{"formula": "Cu3AsSe4", "sg": "I-42m", "case": "+0.75% uniaxial strain along [001]", "xc": "PBE", "theoretical band gap Eg [eV]": 0.00, "expt.": "unstrained Cu3AsSe4 (I-42m): band gap = 0.88 eV (298 K)"}
{"formula": "LaBiFe2O6", "sg": "R3", "xc": "r2SCAN+rVV10", "theoretical band gap Eg [eV]": 0.00, "expt.": "LaBiFe2O6 (orthorhombic perovskite, Pnma): band gap = 2.17 eV (ceramic, UV-Vis-NIR diffuse reflectance)"}
{"formula": "ZrO2 (zirconia)", "sg": "P42/nmc", "case": "-0.5% uniaxial strain along [110]", "xc": "PBE0@PBE", "theoretical band gap Eg [eV]": 6.81, "expt.": "unstrained ZrO2 (tetragonal, P42/nmc): band gap = 5.8 eV"}
{"formula": "W2Mo2S7Se", "case": "2D form", "xc": "HSE06", "theoretical band gap Eg [eV]": 2.20}
{"formula": "Sr2NbTiO6", "sg": "P4/mmm", "case": "+1.5% biaxial strain in the (001) plane", "xc": "PBE", "theoretical band gap Eg [eV]": 0.00}
{"formula": "Pb2TeS", "sg": "P4/mmm", "xc": "HSE06", "theoretical band gap Eg [eV]": 0.60}
{"formula": "LuGa2AlS6", "sg": "R3", "case": "+3% biaxial strain in the (0001) plane", "xc": "rev-vdW-DF2", "theoretical band gap Eg [eV]": 1.05}
{"formula": "anatase TiO2", "sg": "I41/amd", "case": "+0.5% uniaxial strain along [110]", "xc": "GW (G0W0 from PBEsol)", "theoretical band gap Eg [eV]": 3.60, "expt.": "unstrained TiO2 (anatase, I41/amd): band gap = 3.2 eV (bulk)"}
{"formula": "YSc2In3N6", "sg": "P4mm", "case": "P4mm order with 40% unlike pairs", "xc": "r2SCAN", "theoretical band gap Eg [eV]": 1.00}
{"formula": "InGa3Se3S", "sg": "P3m1", "case": "at 2 GPa", "xc": "LDA+SOC", "theoretical band gap Eg [eV]": 0.47}
{"formula": "Cs2SnI6", "sg": "Fm-3m", "xc": "HSEsol", "theoretical band gap Eg [eV]": 0.95}
{"formula": "Sc2O3 (scandium oxide)", "sg": "Pna21", "xc": "HSE06", "theoretical band gap Eg [eV]": 6.00, "expt.": "Sc2O3 (cubic, Ia-3): band gap = 6.0 eV"}